Computed values

NaAlSe2 (I-42d) | r²SCAN | unit cell dimension a 6.598 Å | c lattice constant 9.617 Å | ρ_calc 3.298 g/cm^3 | avg. NN distance rNN 2.517 Å | average distance d_avg from Al to the 4 nearest atoms 2.390 Å
InNbCu4 (F-43m) | r²SCAN | unit cell dimension a 6.964 Å | ρ_calc 9.086 g/cm^3 | avg. NN distance rNN 2.599 Å
CdInAsS (R3m), +0.75% uniaxial strain along [0001] | HSE | unit cell dimension a 4.245 Å | c lattice constant 20.91 Å | ρ_calc 5.104 g/cm^3 | avg. NN distance rNN 2.576 Å | minimum first-shell distance around As 2.603 Å | longest As–X distance (X = first-shell neighbor) 2.639 Å
ZrTiPd (I4mm) | r²SCAN | unit cell dimension a 3.169 Å | c lattice constant 10.76 Å | ρ_calc 7.546 g/cm^3 | avg. NN distance rNN 2.784 Å
RuGa2 (Fddd), (001) plane strained biaxially by +2.25% | r²SCAN | unit cell dimension a 4.834 Å | b lattice parameter 8.374 Å | c lattice constant 8.565 Å | ρ_calc 9.216 g/cm^3 | avg. NN distance rNN 2.546 Å | minimum first-shell distance around Ga 2.546 Å [lab value: RuGa2 (orthorhombic TiSi2 type, Fddd): a = 8.19, c = 8.712 Å (ceramic, powder XRD, on the paper's own axes)]
AgInGeSe4 (I-4), [001] axis strained uniaxially by +1% | HSE | unit cell dimension a 5.839 Å | c lattice constant 11.12 Å | ρ_calc 5.355 g/cm^3 | avg. NN distance rNN 2.454 Å | minimum first-shell distance around Se 2.376 Å | longest Se–X distance (X = first-shell neighbor) 2.680 Å
distrontium cuprate (Immm) | r²SCAN | unit cell dimension a 3.510 Å | b lattice parameter 3.929 Å | c lattice constant 12.59 Å | ρ_calc 5.487 g/cm^3 | avg. NN distance rNN 2.133 Å | minimum first-shell distance around O 1.939 Å [lab value: a = 3.496 Å (X-ray powder diffraction, on the paper's own axes)]
Al4NP3 (Amm2), (001) plane strained biaxially by +1.5% | GGA-PBEsol | unit cell dimension a 3.715 Å | b lattice parameter 7.495 Å | c lattice constant 10.17 Å | ρ_calc 2.520 g/cm^3 | avg. NN distance rNN 2.151 Å | minimum first-shell distance around N 1.973 Å
ordered Mg0.2Cd0.2Zn0.6S (R3m), (0001) plane strained biaxially by -1% | r²SCAN | unit cell dimension a 3.865 Å | c lattice constant 48.66 Å | ρ_calc 3.902 g/cm^3 | avg. NN distance rNN 2.365 Å | minimum first-shell distance around Zn 2.327 Å | longest Zn–X distance (X = first-shell neighbor) 2.358 Å
KNaNb2O6 (Pm) | r²SCAN | unit cell dimension a 4.050 Å | b lattice parameter 3.941 Å | c lattice constant 7.975 Å | ρ_calc 4.486 g/cm^3 | avg. NN distance rNN 2.038 Å | ∠(a, c) of the conventional cell 90.42 deg [lab value: K0.5Na0.5NbO3 (alloy, monoclinic perovskite): density = 4.54 g/cm³ (ceramic, X-ray density, X-ray diffraction)]
CsGaSbH (P3m1) | HSE | unit cell dimension a 4.440 Å | c lattice constant 6.711 Å | ρ_calc 4.717 g/cm^3 | avg. NN distance rNN 2.203 Å | average distance d_avg from Sb to the 3 nearest atoms 2.706 Å
Co2ZrGe2 (I4/mmm), (110) plane strained biaxially by -0.8% | r²SCAN | unit cell dimension a 3.790 Å | c lattice constant 9.902 Å | ρ_calc 8.277 g/cm^3 | avg. NN distance rNN 2.408 Å | minimum first-shell distance around Zr 2.923 Å | longest Zr–X distance (X = first-shell neighbor) 3.117 Å